DFT results

Formula  Space group  System  Theory  Remark  Result  observed
hexagonal diamond Si  P63/mmc  uniaxial [1-100] strain of -1.2%  GGA-PBE  -  volume 20.3 Å³ per atom  unstrained Si (Fd-3m): volume = 20.02 Å³/atom (diffraction)
Gd3ReO7  Cmcm  -  PBE+U  -  volume 13.8 Å³ per atom  volume = 13.27 Å³/atom (diffraction)
Pb4SSeTe2  P3m1  -  GGA-PBE  -  mean electron mass 0.57 electron masses  -
RuRh  C2/m  -0.8% biaxial strain in the (100) plane  GGA-PBE  -  longest distance from Ru to its first shell of neighbours 2.706 Å; strain normal to the (100) plane 0.373 %  -
TaSn2S3Se3  P3m1  at 1.5 GPa  PBE+D3(BJ)  -  change in volume -3.753 %  -
TiMoCoAu  P4mm  -0.8% biaxial strain in the (001) plane  PET-OMAD-S (machine-learned potential)  -  volume 14.3 Å³ per atom  -
rocksalt CsF  Fm-3m  (001)-plane biaxial strain: +1%  PBEsol+D3  -  lowest optical phonon at the zone centre (negative if imaginary) 120.4 cm⁻¹  -
Fe3GaO6  R3  (0001)-plane biaxial strain: -1%  GGA-PBE  -  net moment 0.50 μB per atom  -
Cs2Sn2Cl3Br3  P-4m2  under uniaxial strain of +3.6% in the [100] direction, other dimensions fixed  GGA-PBE  -  computed smallest direct gap 0.850 eV  unstrained CsSnCl1.5Br1.5 (alloy, Pm-3m): band gap = 2.26 eV (diffuse reflectance)
Y3NiAlS7  P63  FM state  GGA-PBEsol  -  largest spin moment on one atom 1.202 μB  -
Sn2GeSi3N8  Pm  (001)-plane biaxial strain: -3%  GGA-PBEsol  -  volume 12.0 Å³ per atom  -
Li2Zn2AlSb  R3m  uniaxial [0001] strain of -1%  PET-OMAD-S (machine-learned potential)  -  volume 18.1 Å³ per atom  -
TaVCN  Pmm2  at 4 GPa  GGA-PBE  -  density of states within about 0.2 eV of the Fermi level 0.715 states/eV per atom; mean Fermi velocity 2.651 10⁵ m/s  -
HfS2  -  two-dimensional structure, in-plane ε_xx = ε_yy = +1.5%  MS2  -  computed band gap 1.73 eV  -
SrGeO3  R32  at 15 GPa  MACE-MPA-0 (machine-learned potential)  -  volume 12.0 Å³ per atom  SrGeO3 (C2/c) at ambient pressure: volume = 15.91 Å³/atom (293 K, diffraction)
Sr2YNi3O8  P4/mmm  -  PBE+U  -  lattice constant a 3.861 Å; lattice constant c 11.41 Å  -
InGa4AlP6  P3m1  -  MACE-MPA-0 (machine-learned potential)  -  shear modulus (Hill average) 39.68 GPa; Young's modulus (Hill average) 102.0 GPa; elastic constant C11 131.7 GPa; elastic constant C12 57.35 GPa; elastic constant C13 41.34 GPa; elastic constant C33 171.3 GPa  -
NbTi3O8  C2/m  +2.4% biaxial strain in the (100) plane  r²SCAN  -  lattice constant a 9.051 Å; lattice constant b 6.115 Å; lattice constant c 4.776 Å; density 4.580 g/cm³; mean distance to the nearest neighbour 1.995 Å; shortest distance from Nb to its first shell of neighbours 2.007 Å  -
YGaN2  P3m1  -  SCAN  -  computed band gap 1.19 eV  -
AsI3  P-31m  -  HSE06  -  computed smallest direct gap 2.549 eV  -
Mg2Zn2STe3  Pm  (001)-plane biaxial strain: +1.6%  GGA-PBEsol  -  lattice constant a 7.480 Å; lattice constant b 4.340 Å; lattice constant c 7.449 Å; density 4.325 g/cm³; mean distance to the nearest neighbour 2.564 Å; shortest distance from Mg to its first shell of neighbours 2.490 Å  -
HfNbO4  I41/a  -  GGA-PBEsol  -  density 8.660 g/cm³; mean distance to the nearest neighbour 2.003 Å; lattice constant a 5.023 Å; lattice constant c 10.20 Å; shortest distance from Nb to another atom 1.979 Å  -
InGaNAs  Cm  -  GGA-PBEsol  -  volume 20.0 Å³ per atom  -
HfNiGeSi  Pm  -  GGA-PBEsol  doubtful: it includes the strain energy of another functional's geometry  energy of formation -0.41 eV per atom  -